Computed values

DFT (PBE) gives the (10-10) face of hexagonal diamond tin [#194] (slab thickness 4.0 Å, H-passivated) a computed minimum direct energy gap of 1.246 eV. Experiment gives bulk Sn (Fd-3m) a band gap of 0 eV (at an unstated temperature). DFT (PBEsol) predicts that the (11-20) face of trigonal ordered AlP0.5As0.5 [#156] (film 5.9 angstroms in thickness) has a computed minimum direct energy gap of 1.364 eV. PBE0@PBE gives the (11-20) face of wurtzite zinc selenide [#186] (film 4.0 angstroms in thickness) a computed minimum direct energy gap of 4.494 eV. As measured, bulk ZnSe (wurtzite, P63mc) has a band gap of 2.8 eV (300 K, direct). DFT (PBE) gives the (110) face of orthorhombic Pb2OFCl [#67] (film 10.6 angstroms in thickness) a computed minimum direct energy gap of 2.731 eV. TPSS gives a sheet of SnSb2Te4 [R-3m] (2 layers) a computed minimum direct energy gap of 0.466 eV. r²SCAN+rVV10 predicts that an isolated sheet of monoclinic As2Se3 (arsenic triselenide) [#14] (1 layer thick) has a computed minimum direct energy gap of 1.922 eV. When bulk As2Se3 (phase not stated) is measured, the smallest direct gap is 2.2 eV (single crystal, optical absorption and photoconduction). DFT (PBEsol) predicts that trigonal AlSc2N3 [#164] has a computed minimum direct energy gap of 1.774 eV. DFT (PBEsol) gives the (100) face of tetragonal hafnium oxide (film 7.1 angstroms in thickness) a computed minimum direct energy gap of 3.828 eV. When bulk HfO2 (monoclinic, P21/c) is measured, the smallest direct gap is 5.61 eV (powder, 300 K, diffuse reflectance). HSE06 hybrid DFT gives the (11-20) face of trigonal ordered Cd0.5Hg0.5S [#156] (film 8.3 angstroms in thickness) a computed minimum direct energy gap of 2.334 eV. HSE06@PBE gives the (001) face of monoclinic CsSbO2 [#15] (film 4.7 angstroms in thickness) a computed minimum direct energy gap of 3.751 eV. PBEsol+D3(BJ) gives an isolated sheet of 4H-tin disulfide (3L) a computed minimum direct energy gap of 1.355 eV. Experiment gives bulk SnS2 (CdI2 type, P-3m1) a smallest direct gap of 2.88 eV (single crystal, forbidden direct transitions, optical absorption). HSE06@PBE predicts that an isolated sheet of monoclinic Ga4Te2SeS [#8] (3L) has a computed minimum direct energy gap of 1.492 eV. HSE06@PBE gives the (11-20) face of trigonal ordered AlAs0.5Sb0.5 [#156] (film 8.4 angstroms in thickness) a computed minimum direct energy gap of 1.898 eV. DFT (PBEsol) gives the (10-10) face of wurtzite aluminum arsenide (film 13.9 angstroms in thickness) a computed minimum direct energy gap of 1.564 eV. When bulk AlAs (zincblende, F-43m) is measured, the smallest direct gap is 3.0 eV. HSEsol predicts that a (001) film of SiO2 (about 9 Å thick, with Te for the outermost O) has a computed minimum direct energy gap of 2.516 eV. HSE06@PBE predicts that the (0001) face of ilmenite-type lithium niobate [#148] (film 18.9 angstroms in thickness) has a computed minimum direct energy gap of 5.927 eV. In the lab, bulk LiNbO3 (R3c) shows a smallest direct gap of 3.8 eV (single crystal, optical absorption).